Simulation summary

Crystal  Space group  Case  observed  Functional  Remark  Computed band gap [eV]
La2SnGe  Pm, monoclinic  -  -  LAK  -  0.00
chalcopyrite AgInS2  I-42d  -4.5% biaxial strain in the (001) plane, other dimensions held  unstrained AgInS2 (chalcopyrite, I-42d): band gap 1.9 eV (direct, at unspecified low temperature, electroreflectance)  r2SCAN+D3(BJ)  -  0.96
PtNO2F6  Cmmm, orthorhombic  at a pressure of 4.5 GPa  -  r2SCAN+D3(BJ)  -  0.00
rock-salt ZrN  Fm-3m  -2.4% uniaxial strain along [001]  unstrained ZrN (Fm-3m): band gap 0 eV (a metal, no gap)  HSEsol  -  0.00
CaAg2P  Cm, monoclinic  -  -  LDA  -  0.00
VWCu2  Cmmm  -  -  rMS-RPBEl  -  0.00
HfTiGe  Ima2, orthorhombic  -  -  r2SCAN+rVV10  -  0.00
La3Zn2Ga  P4/mmm, tetragonal  -  -  BLYP  -  0.00
Mo3WO12  P1, triclinic  -  -  RS-DDH+SOC  -  3.26
HfO2  P42/nmc  -  HfO2 (monoclinic, P21/c): band gap 5.7 eV  DD-r2SCANH  -  7.10
GaAl2As2Bi  Cm, monoclinic  -  -  LDA (VWN)  -  0.00
KAg2SbSe4  I-42m, tetragonal  +1% (100) biaxial strain, out-of-plane dimension fixed  -  PBEsol  -  0.00
Na3Tl2InO6  C2/m, monoclinic  -  -  HSE06  -  2.23
Hf2TiN2  R3m, rhombohedral  cell parameters taken from Hf2ZrN2  -  HSE06  -  0.00
Sr2Mg2Ag4AlIn3  Cm, monoclinic  -  -  r2SCAN+D4  -  0.00
Al4GaN5  R-3m  -  -  CAM-B3LYP  -  7.87
SbNbO4  I4_1/a, tetragonal  -  SbNbO4 (Pna21): band gap 3.1 eV (powder)  LDA  -  1.90
Al2B2AsP3  Pm, monoclinic  -  -  r2SCAN+D3(BJ)+SOC  -  0.92
Mg3Sb2O8  R-3m, rhombohedral  -  -  HSE06  -  3.22
GeClI  Pnma, orthorhombic  -  -  GW (G0W0@r2SCAN)  -  3.71
1T-tin diselenide  -  -  band gap 1.0 eV (n-type)  rMS-RPBEl  -  0.93
Al4P3As  I-42m, tetragonal  +2.4% strain along the [001] axis, no transverse cell relaxation  -  HLE16  -  2.60
VAu4  I4/mmm, tetragonal  -  -  HSE03  -  0.00
Mo3AsP2  P-6m2, hexagonal  cell parameters taken from Ta3AsP2  -  HSE06  -  0.00
ScZnGaSi  Pmmm  on the lattice of ScZnGaAl  -  WC+SOC  -  0.00
MgCdS2  P4/mmm, tetragonal  -  -  r2SCAN  -  0.73
rutile-type magnesium hydride  -  at a pressure of 4.5 GPa  -  HSEsol  -  4.70
CsKNa2Te2  P4mm, tetragonal  (110) in-plane biaxial strain of -1.2%  -  DD-RSH-CAM  -  3.52
Nb4B2SnAs  P-6m2  -  -  WC  -  0.00
Ti3W2V  P4/mmm  -  -  r2SCAN  not the ground state; doubtful  0.00
Ca2Pd3Zn  R-3m, rhombohedral  -  -  WC  -  0.00
PbSnTe2  R3m, rhombohedral  -  -  revPBE0  -  1.41